With PBE0@PBE, we obtain for a sheet of tetragonal BiOCl (P4/nmm) (1 layer) a computed band gap of 4.47 eV. Experiment gives bulk BiOCl (P4/nmm) a band gap of 3.46 eV (experimental value quoted from Springer Materials).